Calculations on ZrV2C in Cmcm, no. 63 with r2SCAN+SOC yield an electronic density of states near the Fermi level (within about 0.2 eV) of 0.691 states/eV per atom. Calculations on ZrTa2CN2 in I4mm, no. 107 with r2SCAN+SOC yield an electronic density of states near the Fermi level (within about 0.2 eV) of 0.282 states/eV per atom. Calculations on ZrAg2In in F-43m with SCAN yield an electronic density of states near the Fermi level (within about 0.2 eV) of 0.450 states/eV per atom and a ⟨vF⟩ of 4.945 10⁵ m/s. With HSE, we obtain for Zr3RuCd2 in P4/mmm, no. 123 an electronic density of states near the Fermi level (within about 0.2 eV) of 0.469 states/eV per atom. Calculations on Ti3TaAl4 in C2/m with BEEF-vdW yield an electronic density of states near the Fermi level (within about 0.2 eV) of 0.742 states/eV per atom. Calculations on Nb2RuCu in Fm-3m with LDA yield an electronic density of states near the Fermi level (within about 0.2 eV) of 1.264 states/eV per atom and a ⟨vF⟩ of 2.541 10⁵ m/s. With GGA-PBEsol, we obtain for CuSnAsSb in R3m, no. 160 an electronic density of states near the Fermi level (within about 0.2 eV) of 0.471 states/eV per atom, a ⟨vF⟩ of 5.594 10⁵ m/s, an isotropic shear modulus μ (Hill approximation) of 12.62 GPa, an E_VRH of 35.18 GPa, a C11 of 75.64 GPa and a C12 of 51.72 GPa. With r²SCAN, we obtain for Sc2S in P63/mmc, no. 194 (using the Sc2Se cell parameters) an electronic density of states near the Fermi level (within about 0.2 eV) of 1.662 states/eV per atom, an unscreened plasma energy averaged over polarisation directions of 3.194 eV, an ωp (basal plane) of 2.950 eV, an intraband plasma energy for polarisation parallel to the c axis of 3.632 eV, a product of resistivity and electron mean free path, averaged over directions of 11.11 10⁻¹⁶ Ω m² and a (ρλ)_ab of 13.79 10⁻¹⁶ Ω m². With AM05, we obtain for LaCo2Sn2B in P4/mmm, no. 123 (using the LaCo2Ga2B cell parameters) an electronic density of states near the Fermi level (within about 0.2 eV) of 0.790 states/eV per atom, a spin polarization near the Fermi level of -49.42 % and a maximum local spin moment of 0.467 Bohr magnetons. With r2SCAN+SOC, we obtain for CdTaN2 in I41/amd, no. 141 an electronic density of states near the Fermi level (within about 0.2 eV) of 0.457 states/eV per atom. With MS0, we obtain for MgLu2Zn in Fm-3m an electronic density of states near the Fermi level (within about 0.2 eV) of 0.853 states/eV per atom and a ⟨vF⟩ of 3.313 10⁵ m/s. With rev-vdW-DF2, we obtain for Sr2RuGa in R3m, no. 160 ((0001) in-plane biaxial strain of +1.5%) an electronic density of states near the Fermi level (within about 0.2 eV) of 0.854 states/eV per atom, a ⟨vF⟩ of 3.405 10⁵ m/s, a strain energy per atom of 4.898 meV per atom and an average in-plane stress (σxx + σyy)/2 (tensile > 0) of 1.484 GPa. With GGA-PBEsol, we obtain for CoNiSi2 in Pmn21 an electronic density of states near the Fermi level (within about 0.2 eV) of 0.334 states/eV per atom. Calculations on NbPdGe in P-6m2 with SCAN+rVV10 yield an electronic density of states near the Fermi level (within about 0.2 eV) of 0.673 states/eV per atom. With TM, we obtain for Co2Si2Ge in P-3m1 (on the lattice of Co2Ga2Ge) an electronic density of states near the Fermi level (within about 0.2 eV) of 0.389 states/eV per atom. With SCAN+rVV10, we obtain for L12 CrNi3 in Pm-3m, no. 221 an electronic density of states near the Fermi level (within about 0.2 eV) of 1.009 states/eV per atom, a ⟨vF⟩ of 2.308 10⁵ m/s, a spin polarization near the Fermi level of 72.71 % and a maximum local spin moment of 2.737 Bohr magnetons. Calculations on BaWF6 in Fm-3m, no. 225 (-2% [001] uniaxial strain) with vdW-DF3-opt1 (remark: doubtful: the average over energy may be far from the value at the Fermi level itself, and can even change the other way) yield an electronic density of states near the Fermi level (within about 0.2 eV) of 1.921 states/eV per atom. With HSE, we obtain for Y3Ru2Cu in P4/mmm, no. 123 an electronic density of states near the Fermi level (within about 0.2 eV) of 0.472 states/eV per atom. With r²SCAN, we obtain for WAl in Pmma, no. 51 (using the WIr cell parameters) an electronic density of states near the Fermi level (within about 0.2 eV) of 0.479 states/eV per atom, a ⟨vF⟩ of 6.084 10⁵ m/s, an unscreened plasma energy averaged over polarisation directions of 6.359 eV and a product of resistivity and electron mean free path, averaged over directions of 8.698 10⁻¹⁶ Ω m². Calculations on LaIr5Al2 in I4/mmm with r²SCAN yield an electronic density of states near the Fermi level (within about 0.2 eV) of 0.502 states/eV per atom. Calculations on Mo3Cu2Al in P4/mmm, no. 123 with vdW-DF-cx yield an electronic density of states near the Fermi level (within about 0.2 eV) of 0.575 states/eV per atom. Calculations on TiAuZnAl in Pmmm, no. 47 with r2SCAN+SOC yield an electronic density of states near the Fermi level (within about 0.2 eV) of 0.516 states/eV per atom and a ⟨vF⟩ of 4.670 10⁵ m/s. With LDA, we obtain for Ti2ZrAl5 in I4/mmm, no. 139 an electronic density of states near the Fermi level (within about 0.2 eV) of 0.511 states/eV per atom. Calculations on Ba2AuCu in Fm-3m, no. 225 (using the Ca2AuCu cell parameters) with GGA-PBEsol yield an electronic density of states near the Fermi level (within about 0.2 eV) of 0.749 states/eV per atom, a ⟨vF⟩ of 5.287 10⁵ m/s, an unscreened plasma energy averaged over polarisation directions of 6.242 eV and a product of resistivity and electron mean free path, averaged over directions of 8.922 10⁻¹⁶ Ω m². With HSE, we obtain for AuIn2 in C2/c an electronic density of states near the Fermi level (within about 0.2 eV) of 0.307 states/eV per atom. Calculations on AgInAu in Ima2 with rMGGAC yield an electronic density of states near the Fermi level (within about 0.2 eV) of 0.252 states/eV per atom. Calculations on MnP-type PdSi with GGA-PBEsol yield an electronic density of states near the Fermi level (within about 0.2 eV) of 0.276 states/eV per atom. With GGA-PBEsol, we obtain for Mo2Ru3Ni in P3m1, no. 156 an electronic density of states near the Fermi level (within about 0.2 eV) of 1.053 states/eV per atom, an isotropic shear modulus μ (Hill approximation) of 122.2 GPa, an E_VRH of 321.8 GPa, a C11 of 448.1 GPa, a C12 of 246.8 GPa and a C13 of 180.1 GPa. With optB88-vdW, we obtain for Nb8Ir in I4/mmm, no. 139 an electronic density of states near the Fermi level (within about 0.2 eV) of 0.846 states/eV per atom. Calculations on Ir6SiGe in I-42m (+1.5% uniaxial strain along [001]) with GGA-PBEsol yield an electronic density of states near the Fermi level (within about 0.2 eV) of 0.551 states/eV per atom, a strain energy per atom of 3.609 meV per atom and a uniaxial stress σ (positive in tension) of 5.451 GPa. Calculations on TiNbN2 in Pmm2, no. 25 with r²SCAN yield an electronic density of states near the Fermi level (within about 0.2 eV) of 0.587 states/eV per atom, a ⟨vF⟩ of 2.868 10⁵ m/s, an unscreened plasma energy averaged over polarisation directions of 3.853 eV and a product of resistivity and electron mean free path, averaged over directions of 11.29 10⁻¹⁶ Ω m². Experimentally, Ti0.5Nb0.5N (alloy, Fm-3m) has a plasma energy of 8.67 eV (film, ellipsometry). Calculations on ScPd4CuGa2 in P4/mmm, no. 123 with r2SCAN+D3(BJ)-ATM yield an electronic density of states near the Fermi level (within about 0.2 eV) of 0.452 states/eV per atom.